When face-centered cubic Sr is calculated with DFT (r2SCAN), the K$_0$ is 12 GPa. In experiments on it, the bulk modulus is 11.96 GPa (298 K).
When CoP (Pnma) is calculated with HSEsol, the K$_0$ is 225 GPa.
When V2AlC MAX phase (P63/mmc) is calculated with SCAN, the K$_0$ is 189 GPa. As measured, V2AlC (P63/mmc) has a bulk modulus of 201 GPa (MAX phase).
When YbTe (Fm-3m) is calculated with r2SCAN+D4, the K$_0$ is 43 GPa. Experimentally, it has a bulk modulus of 46 GPa (powder, high-pressure X-ray diffraction).
We ran r2SCANh on cubic O$_3$Sc$_2$ (Ia$\bar{3}$) and found that its K$_0$ is 187 GPa. Experiment gives it a bulk modulus of 198 GPa (single crystal, equation of state).
When CGeTi$_2$ MAX phase (P6$_3$/mmc) is calculated with r2SCAN+D4, the K$_0$ is 170 GPa. In experiments on CGeTi2 (P63/mmc), the bulk modulus is 211 GPa (MAX phase).
We ran PBE, Reuss's bound, as under hydrostatic pressure on BaZnF4 (Cmc21) and found that its K$_0$ is 53 GPa.
When cubic perovskite Cl$_3$MnTl is calculated with HSEsol, the K$_0$ is 40 GPa.
We ran BEEF-vdW on rhombohedral Sb$_2$Te$_3$ and found that its K$_0$ is 11 GPa. When it is measured, the bulk modulus is 44.8 GPa (single crystal).
When sursassite Al$_3$H$_3$Mn$_2$O$_{14}$Si$_3$ is calculated with r2SCAN+rVV10, the K$_0$ is 150 GPa.
We ran r2SCAN+D4 on CuSiO$_3$·H$_2$O dioptase and found that its K$_0$ is 100 GPa.
When perovskite YTiO3 (Pnma) is calculated with PBE0, the K$_0$ is 191 GPa. In the lab, YTiO3 (Pnma) shows a bulk modulus of 163 GPa (GdFeO3-type perovskite, isothermal, from high-pressure compression).
We ran PET-OMat, Reuss's bound at 300 K, on a structure that the potential relaxed and DFT didn't on gray tin (Sn) and found that its K$_0$ is 33 GPa. Experiment gives it a bulk modulus of 42.5 GPa (semiconducting form).
When spessartine (Al$_2$Mn$_3$O$_{12}$Si$_3$) is calculated with optB86b-vdW, the K$_0$ is 167 GPa. As measured, it has a bulk modulus of 174.2 GPa (spessartine).
When triclinic CuWO4 (P-1) is calculated with r2SCAN, Reuss's bound, as under hydrostatic pressure, the K$_0$ is 86 GPa. Experimentally, it has a bulk modulus of 139 GPa (triclinic cuproscheelite, high-pressure powder x-ray diffraction).
When CsCl-type AlRu is calculated with AM05, the K$_0$ is 222 GPa. In experiments on AlRu (Pm-3m), the bulk modulus is 208 GPa.
When ErPdSb (F-43m) is calculated with r2SCAN+D3, the K$_0$ is 105 GPa.
We ran DFT-PBE on monoclinic Ga$_2$O$_3$ and found that its K$_0$ is 156 GPa. In the lab, it shows a bulk modulus of 202 GPa (β).
We ran DFT (r2SCAN) on B$_6$Gd (Pm$\bar{3}$m) and found that its K$_0$ is 179 GPa. Measurements on it find a bulk modulus of 190 GPa (single crystal, 298 K, X-ray compression).
When Mn$_3$Sn (P6$_3$/mmc) is calculated with optB88-vdW, the K$_0$ is 114 GPa. Experimentally, Mn3Sn (P63/mmc) has a bulk modulus of 64.5 GPa (hexagonal kagome, antiferromagnetic, single crystal, 300 K, resonant ultrasound spectroscopy).
When 3C-CSi is calculated with r2SCAN+D4, the K$_0$ is 230 GPa. Experiment gives CSi (F-43m) a bulk modulus of 224 GPa (β (cubic)).
We ran vdW-DF-cx on α-Dy and found that its K$_0$ is 43 GPa. Measurements on Dy (P63/mmc) find a bulk modulus of 40.5 GPa (CRC handbook value).
We ran r2SCAN+rVV10 on brucite H$_2$MgO$_2$ and found that its K$_0$ is 61 GPa. Experiment gives H2MgO2 (P-3m1) a bulk modulus of 40 GPa (brucite, 298 K).
When AlB2-type B$_2$Cr is calculated with DFT (r2SCAN), the K$_0$ is 228 GPa. In the lab, it shows a bulk modulus of 240.2 GPa (single crystal, 300 K, rectangular parallelepiped resonance).
When Ag (Fm$\bar{3}$m) is calculated with MS2, the K$_0$ is 118 GPa. As measured, it has a bulk modulus of 103.6 GPa.
When As$_3$Rh (Im$\bar{3}$) is calculated with RPBE, the K$_0$ is 109 GPa. As measured, it has a bulk modulus of 130 GPa (skutterudite).
When AlC$_2$Ti$_3$ (P6$_3$/mmc) is calculated with optB88-vdW, the K$_0$ is 158 GPa. As measured, AlC2Ti3 (P63/mmc) has a bulk modulus of 165 GPa (sound velocities).
When Li2B4O7 (I41cd) is calculated with MS2, the K$_0$ is 42 GPa.
We ran r2SCAN0 on geikielite (MgO$_3$Ti) (R$\bar{3}$) and found that its K$_0$ is 192 GPa. As measured, it has a bulk modulus of 161 GPa (single crystal, high-pressure single-crystal X-ray diffraction).
We ran optB88-vdW on C$_4$HgK$_2$N$_4$ (Fd$\bar{3}$m) and found that its K$_0$ is 19 GPa.
When hexagonal CrH (P6$_3$/mmc) is calculated with LAK, the K$_0$ is 66 GPa. In the lab, it shows a bulk modulus of 248 GPa (298 K, DAC XRD compression).
We ran BEEF-vdW on chrysoberyl (Al$_2$BeO$_4$) and found that its K$_0$ is 214 GPa. Experiment gives it a bulk modulus of 242 GPa (chrysoberyl, single crystal, isothermal, pressure derivative assumed 4, static compression).